{"formula": "Ba2SrTl2AsP3", "sg": "Cm", "case": "at the lattice parameters of Ba2SrIn2AsP3", "xc": "MS1", "calculated lowest direct bandgap [eV]": 0.194}
{"formula": "Cd2Sn2AsSb3", "sg": "C2", "case": "uniaxial [100] strain of +3%", "xc": "r2SCAN meta-GGA", "remark": "doubtful: the gap is so narrow that the bands may be crossed or inverted", "calculated lowest direct bandgap [eV]": 0.041}
{"formula": "GaB2P2Sb", "sg": "P3m1", "xc": "MS0", "calculated lowest direct bandgap [eV]": 1.175}
{"formula": "aluminum vanadate", "sg": "P2/c", "xc": "TASK", "calculated lowest direct bandgap [eV]": 2.137}
{"formula": "KLaIn2I6", "sg": "R3", "xc": "r2SCANh", "calculated lowest direct bandgap [eV]": 3.397}
{"formula": "Cu2ZnSiS2Te2", "sg": "C2", "xc": "vdW-DF-cx", "calculated lowest direct bandgap [eV]": 0.795}
{"formula": "rhombohedral double perovskite Ba2BiSbO6", "case": "+1% isotropic strain within the (0001) plane", "xc": "r2SCAN meta-GGA", "calculated lowest direct bandgap [eV]": 3.262}
{"formula": "Sn2PtS4Se2", "sg": "C2/m", "case": "-1% biaxial strain in the (100) plane", "xc": "rev-vdW-DF2", "calculated lowest direct bandgap [eV]": 0.864}
{"formula": "SnGeSi4", "sg": "I-4m2", "case": "sheared by +2.4% between the [110] and [001] axes", "xc": "PBE0", "calculated lowest direct bandgap [eV]": 1.483}
{"formula": "Cs2AgScCl6", "sg": "Fm-3m", "xc": "r2SCAN meta-GGA", "calculated lowest direct bandgap [eV]": 3.651}
{"formula": "HgZnSeTe", "sg": "I212121", "case": "under 8 GPa pressure", "xc": "DFT (PBEsol)", "calculated lowest direct bandgap [eV]": 0.238}
{"formula": "KRbTe", "sg": "F-43m", "xc": "RS-DDH", "calculated lowest direct bandgap [eV]": 3.740}
{"formula": "delafossite copper gallium oxide", "sg": "R-3m", "case": "uniaxial [0001] strain of +0.8%", "xc": "HSE06 hybrid DFT", "calculated lowest direct bandgap [eV]": 3.755, "lab value": "unstrained CuGaO2 (Pna21): band gap 1.47 eV (powder, diffuse reflectance absorption edge)"}
{"formula": "InAl3P3Bi", "sg": "P3m1", "xc": "HSEsol", "calculated lowest direct bandgap [eV]": 0.332}
{"formula": "Mg2CdO3", "sg": "P-3m1", "case": "at 2 GPa", "xc": "r2SCAN+rVV10", "calculated lowest direct bandgap [eV]": 2.898}
{"formula": "ordered Ga0.25Al0.75N", "sg": "C2/m", "case": "-3% isotropic strain within the (001) plane", "xc": "HSE12", "calculated lowest direct bandgap [eV]": 5.995, "lab value": "Ga0.25Al0.75N (alloy, wurtzite, P63mc): band gap 5.25 eV (film, 300 K, deep-UV photoluminescence)"}
{"formula": "hexagonal lithium peroxide", "case": "sheared by +4.5% between the [0001] and [11-20] axes", "xc": "HSE06 hybrid DFT", "calculated lowest direct bandgap [eV]": 4.344, "lab value": "unstrained LiO (P63/mmc): optical gap 3.0 eV (powder, 295 K, UV/Vis diffuse reflectance)"}
{"formula": "CdPb3S3Se", "sg": "Pmmm", "xc": "HSEsol", "calculated lowest direct bandgap [eV]": 0.362}
{"formula": "ordered Mg0.25Zn0.75Te", "sg": "P-43m", "xc": "vdW-DF3-opt2", "calculated lowest direct bandgap [eV]": 1.237, "lab value": "Mg0.25Zn0.75Te (alloy, F-43m): band gap 2.4 eV (UV-vis-NIR transmittance)"}
{"formula": "hafnium oxide", "sg": "Pbcn", "case": "at the lattice parameters of TiO2", "xc": "TM", "calculated lowest direct bandgap [eV]": 4.861, "lab value": "unstrained HfO2 (monoclinic, P21/c): smallest direct gap 5.61 eV (powder, 300 K, diffuse reflectance)"}
{"formula": "chalcopyrite zinc tin arsenide", "case": "under 2 GPa pressure", "xc": "HSE06 hybrid DFT", "calculated lowest direct bandgap [eV]": 0.830, "lab value": "ZnSnAs2 (I-42d) at ambient pressure: band gap 0.7 eV (polycrystal, thermal gap from Arrhenius slope of high-temperature conductivity)"}
{"formula": "dipotassium ditelluride", "sg": "Pbam", "xc": "HSE06 hybrid DFT", "calculated lowest direct bandgap [eV]": 1.570}
{"formula": "rocksaline MgMoN2", "case": "+0.8% isotropic strain within the (11-20) plane", "xc": "rMGGAC", "calculated lowest direct bandgap [eV]": 1.775}
{"formula": "MgZnSeS", "sg": "P1", "case": "+2.4% isotropic strain within the (001) plane", "xc": "DFT-LDA", "calculated lowest direct bandgap [eV]": 1.587}
{"formula": "Sc2InN3", "sg": "Immm", "case": "under uniaxial strain of +3% in the [100] direction, other dimensions fixed", "xc": "MS0", "calculated lowest direct bandgap [eV]": 2.205}
{"formula": "Ca2SnO4", "sg": "Pbam", "xc": "HISS", "calculated lowest direct bandgap [eV]": 5.679, "lab value": "band gap 5.05 eV"}
{"formula": "ordered CdS0.5Te0.5", "sg": "P-4m2", "case": "uniaxial [100] strain of +3.6%", "xc": "HSE06 hybrid DFT", "calculated lowest direct bandgap [eV]": 1.310}
{"formula": "KBaAs", "sg": "P63/mmc", "xc": "DFT-LDA", "calculated lowest direct bandgap [eV]": 0.336}
{"formula": "SnPAsO6", "sg": "P312", "xc": "SOGGA", "calculated lowest direct bandgap [eV]": 2.261}
{"formula": "Cd2Ga2S5", "sg": "P-3m1", "case": "on the lattice of Mg2Ga2S5", "xc": "DD-r2SCANH", "calculated lowest direct bandgap [eV]": 2.162}
{"formula": "TeSe3O12", "sg": "P2", "case": "sheared by +3% between the [001] and [010] axes", "xc": "RS-DDH+SOC", "calculated lowest direct bandgap [eV]": 3.367}
{"formula": "Sr2Se3", "sg": "I41md", "case": "at 2 GPa", "xc": "HSE06 hybrid DFT", "calculated lowest direct bandgap [eV]": 1.219}